First-principles data

Compound, Symmetry, System, experiment, Functional, Remark, Result
ZrTiMoC, P-6m2, -, -, PBEsol, -, mean density of states in a window of roughly ±0.2 eV centred on E_F 0.913 states/eV per atom
Li3As, P63/mmc, -, formation enthalpy = -340 kJ/mol, PBEsol, -, heat of formation -0.7 eV per atom
PtNi3, Pmmm, -, -, LDA, -, mean density of states in a window of roughly ±0.2 eV centred on E_F 1.678 states/eV per atom; spin polarization near the Fermi level -62.56 %; maximum site-projected spin moment 0.669 Bohr magnetons
CuBaF3, Pm-3m, -, -, SevenNet-0 (machine-learned potential), -, mean atomic volume 15 Å3/atom
KGaSTe, R3m, -, -, PBEsol, doubtful, directional harmonic mean hole mass ⟨1/m_h*⟩⁻¹ 0.972 m_e
3C-SiC, F-43m, -1.5% uniaxial strain along [001], "unstrained SiC (cubic, F-43m): electron mass = 0.345 m_e (average mass at X valley)", vdW-DF-cx, doubtful: the result may have an error that comes from the set-up or the analysis, conduction-band effective mass 0.30 m_e
MoN, P63/mmc, -, -, PBE+rVV10L, -, mean density of states in a window of roughly ±0.2 eV centred on E_F 0.390 states/eV per atom
Zn2YNbO6, Cc, -, -, r2SCAN, -, mean first-shell distance at the Zn site 2.079 Å
hcp Mg, P63/mmc, -2.4% biaxial strain in the (11-20) plane, -, vdW-DF-cx, doubtful, strain energy per atom 7.478 meV atom⁻¹
Hf2ZrMoC4, C2/m, shear strain of +4.5% between the [100] and [010] directions, -, PBE, -, mean density of states in a window of roughly ±0.2 eV centred on E_F 0.361 states/eV per atom; strain energy per atom 15.93 meV atom⁻¹; shear stress 9.454 GPa
Sn4S5Se3, Cm, -1.5% biaxial (001) strain at constant perpendicular cell length, "unstrained SnS1.25Se0.75 (alloy, P-3m1): optical gap = 1.71 eV (300 K, piezoreflectance)", PBE0@PBE, -, computed band-gap energy 1.8 eV
ZnGeN2, Ima2, pressure: 10 GPa, -, r2SCAN, -, unit-cell edge length a 5.467 Å; unit cell dimension b 6.743 Å; cell parameter along the c axis 5.179 Å; ρ_calc 5.776 g/cm³; average nearest-neighbour interatomic distance 1.826 Å; shortest Zn–neighbor distance in the first coordination shell 1.898 Å
Li2CoCl4, Cmmm, -, -, PBE, -, maximum distance from Co to its first-shell neighbors 2.453 Å
K2Cd3Ga3, R3m, -, -, PET-MAD-S 1.6 (machine-learned potential), -, C11 16.65 GPa; C12 25.74 GPa; C13 19.89 GPa; C33 68.76 GPa; C44 -1.07 GPa
In5Al2SbAs6, Imm2, -, -, PBEsol, -, heat of formation -0.2 eV per atom
Pb2ZrTiO6, P4mm, -, "PbZr0.5Ti0.5O3 (tetragonal perovskite, mainly c-axis oriented, slight rhombohedral content, P4mm): static permittivity = 250 (film, along c, 300 K, LCR meter)", PBE, -, static dielectric constant ε_0 78
InAlP2, P-4m2, "biaxial ε_∥ = +1%, (001) plane", -, PBEsol, without LO-TO splitting, highest-frequency Γ mode without LO–TO splitting 414 cm-1
SnGeO2Te2, Cmmm, -, -, PBE, -, computed band-gap energy 0.0 eV
HfZrVN3, P3m1, -, -, LDA, doubtful, mean density of states in a window of roughly ±0.2 eV centred on E_F 0.496 states/eV per atom
HfWTi2O8, Imm2, -1.6% strain applied along the [010] axis, -, PBEsol, -, "maximum site-projected spin moment 0.432 Bohr magnetons; strain energy per atom 3.448 meV atom⁻¹; σ (uniaxial, tension positive) -5.926 GPa"
In2Ga3As2Sb3, Cm, -, -, PET-OMat-S (machine-learned potential), -, lowest Γ-point phonon frequency excluding acoustic modes (imaginary reported as negative) 37.83 cm-1
VNbO4, Cmmm, -, -, r2SCAN, doubtful: it includes the strain energy of another functional's geometry, heat of formation -2.8 eV per atom
MoSn2S3Se3, P3m1, -, -, rev-vdW-DF2, -, mean atomic volume 23 Å3/atom
A15 Ti3Ir, Pm-3n, -0.8% strain applied along the [111] axis, unstrained Ti3Ir (Pm-3n): volume = 15.64 Å³/atom (diffraction), PBE, -, mean atomic volume 16 Å3/atom